Simulation summary

white tin (elemental tin) by r²SCAN (remark: without LO-TO splitting) → highest Γ-point phonon frequency 127 1/cm; vs experiment: highest zone-centre phonon = 125.1 cm⁻¹ (beta-Sn, body-centred tetragonal, 300 K, Raman scattering)
Pt₂TiCu₉ in P4/mmm by PW91 → cell volume per atom 12.9 Å³ per atom
CoCdZn₂O₄ in Pm by GGA-PBE → volumetric mass density 5.694 g/cc, avg. NN distance rNN 2.010 Å, lattice parameter a 5.444 Å, cell parameter along the b axis 3.345 Å, c-axis lattice parameter 5.863 Å, conventional unit cell angle β 90.67 degrees
Y₂Ga₂AlN₅ in R3m by SevenNet-0 (machine-learned potential) → lowest q = 0 optical phonon frequency ν_opt (minus sign if imaginary) -150.5 1/cm
SnGe₂Te₃ in P3̄m1, (0001) in-plane biaxial strain of +2% by PET-OMat-S (machine-learned potential) → cell volume per atom 29.4 Å³ per atom
GeSi₂O₆ in C2, +2.4% [100] uniaxial strain, lateral dimensions fixed by rigid-ion Morse (force field) → E_strained − E_unstrained 1.781 meV/atom, uniaxial tensile stress (negative in compression) 1.798 GPa
Fe₂SbPSe₆, atomically thin sheet, strained +1.5% along both in-plane axes by GGA-PBEsol → density of electronic states g(E) within roughly 0.2 eV on either side of the Fermi level 0.831 states/eV per atom, DOS spin polarization near EF -74.82 %, largest on-site spin moment 0.781 Bohr magnetons, E_strained − E_unstrained 4.503 meV/atom, average in-plane stress (tensile positive) 1.415 N/m
NaLiB₂F₈ in Amm2, (010) in-plane biaxial strain of -0.5% by GGA-PBEsol (remark: doubtful) → hole effective mass mh* harmonically averaged over directions 6.088 m0
YGaAl₄N₆ in Cm, (100) in-plane biaxial strain of +1.5% by GGA-PBE → CBM effective mass 0.26 m0
NaCl-type lithium bromide by r²SCAN → cell volume per atom 20.6 Å³ per atom; vs experiment: volume = 20.81 Å³/atom (diffraction)
NbMoN₂ in P6₃/mmc, (0001) in-plane biaxial strain of +3% by WC → density of electronic states g(E) within roughly 0.2 eV on either side of the Fermi level 0.374 states/eV per atom
InGa3O6 in Cm, at 1.5 GPa by LDA (remark: doubtful) → hole effective mass mh* harmonically averaged over directions 0.815 m0